r2SCAN gives Sn₂PdIrLa (P2₁/m, monoclinic) an electrons per atom (filled shells, Pd 4d) of 9.3, a band centre from the Fermi level (filled shells, Pd 4d) of -3.23 eV, an electrons per atom (filled shells, Sn 5s) of 1.3, a band centre from the Fermi level (filled shells, Sn 5s) of -7.80 eV, an electrons per atom (filled shells, Sn 5p) of 2.7 and a band centre from the Fermi level (filled shells, Sn 5p) of -3.06 eV.
r2SCAN predicts that NiFeZr₂ (Amm2, orthorhombic) has a log moment slope with log volume of 2.18 and a hydrostatic bulk modulus of 115 GPa.
r2SCAN predicts that Ag2AuF6 (C2/c) has a states at the Fermi level per eV per atom of its element (Ag 4d) of 0.41, a states at the Fermi level per eV per atom of its element (Au 5d) of 0.019 and a states at the Fermi level per eV per atom of its element (F 2p) of 0.063.
r2SCAN gives LaNi9Si2 (I41/amd) a states at the Fermi level per eV per atom of its element (La 5d) of 0.24, a states at the Fermi level per eV per atom of its element (La 4f) of 0.041, a states at the Fermi level per eV per atom of its element (Ni 3d) of 0.55 and a states at the Fermi level per eV per atom of its element (Si 3p) of 0.17.
r²SCAN+rVV10 predicts that Sb₃AsS₆ (Cmc2₁, orthorhombic) has a hole mass (along b) of 1.0 m_e, a hole mass (along a) of 2.1 m_e and a hole mass (along c) of 2.3 m_e.
r²SCAN+U+rVV10 predicts that Ni5CoBr12 (C2/m) has a mean spins with what they induce (Co) of 3 μB.
r2SCAN predicts that ReDyB₄ (Pbam, orthorhombic) has a states at the Fermi level of 0.25 per eV per atom.
r2SCAN predicts that PrPdZn (P-62m) has a mean Bader charge (Pr) of 1.45 e, a mean Bader charge (Pd) of -1.26 e and a mean Bader charge (Zn) of -0.19 e.
r2SCAN gives In₄PdYb (Cmcm, orthorhombic) an energy of formation of -0.5 eV/atom.
r²SCAN+rVV10 gives HfRbCsSe₃ (C2/c, monoclinic) a band centre from the valence band top (filled shells, Se 4p) of -1.75 eV.
r2SCAN gives MgCu₆S₆ (R3̄m, rhombohedral) a permittivity at 633 nm (ε1) of 5.1 and a permittivity at 633 nm (ε2) of 1.6.
r2SCAN predicts that La7Pt2S2 (Imm2) has a nearest neighbours (La–Pt) of 2.95 Å and a nearest neighbours (La–S) of 2.98 Å.
HSE06 predicts that SbF3 (Ama2) has a calculated band gap of 5.9 eV. When it is measured, the optical gap is 4.3 eV (UV-vis-NIR absorption edge).
r2SCAN gives Ag2Ru2O7 (C2/m) a mean Bader basin volume (Ag) of 18.2 Å³, a mean Bader basin volume (Ru) of 11.8 Å³ and a mean Bader basin volume (O) of 15.4 Å³.
r2SCAN gives Fr2Pb3O6 (C2/m) a mean electron mass of 2.50 m_e.
r2SCAN predicts that OsLiRb₃O₄ (C2/c, monoclinic) has a nearest neighbours (Os–O) of 1.89 Å, a nearest neighbours (Li–O) of 1.92 Å and a nearest neighbours (Rb–O) of 2.80 Å.
r2SCAN gives AgRhLa₂C (P4/mmm, tetragonal) a states at the Fermi level per eV per atom of its element (La 5d) of 0.51, a states at the Fermi level per eV per atom of its element (La 4f) of 0.054, a states at the Fermi level per eV per atom of its element (Rh 4d) of 0.25, a states at the Fermi level per eV per atom of its element (Ag 4d) of 0.033 and a states at the Fermi level per eV per atom of its element (C 2p) of 0.091.
r2SCAN gives CoVZr (Amm2, orthorhombic) a mean Bader charge (Zr) of 1.24 e, a mean Bader charge (V) of -0.02 e and a mean Bader charge (Co) of -1.22 e.
r²SCAN+rVV10 gives Nb₃In₂S₆ (R32, rhombohedral) an absorption of a small sphere in water (400 to 700 nm) of 8.9 μm²/μm³ and an absorption of a small sphere in water (700 to 1350 nm) of 2.0 μm²/μm³.
r2SCAN predicts that Rh₆FeB₃ (Cm, monoclinic) has a calculated band gap of 0.0 eV.
r²SCAN+U gives PuRb₅O₆ (C2/m, monoclinic) an energy above hull of 0.0 meV/atom and a density of 5.23 g/cm³.
r2SCAN gives ZnPt₂CoSc₄ (R3̄m, rhombohedral) a sizes of spin moments (with spin-orbit coupling, Co) of 1.61 μB.
HSE06 predicts that La3VN5 (I4/mcm) has a calculated band gap of 0.0 eV.
r2SCAN gives Sc2SiSe (P4/mmm) an electrons per atom (filled shells, Sc 3d) of 1.9, a band centre from the Fermi level (filled shells, Sc 3d) of -2.49 eV, an electrons per atom (filled shells, Si 3p) of 3.3, a band centre from the Fermi level (filled shells, Si 3p) of -1.66 eV, an electrons per atom (filled shells, Se 4p) of 4.7 and a band centre from the Fermi level (filled shells, Se 4p) of -4.57 eV.